DFT results

At the PET-OMat (a learned potential that was trained on PBE), at its own relaxed structure and not DFT's level, B2 NiGa (Pm-3m) shows an E_form of -0.35 eV atom⁻¹. In the lab, NiGa (Pm-3m) shows a formation enthalpy of -89.7 kJ/mol (give or take 0.02, by high-temperature direct synthesis calorimetry).
According to r2SCAN+D3, CdSiP₂ (I-42d) (remark: without LO-TO splitting) has a highest-frequency Γ mode without LO–TO splitting of 488 cm-1.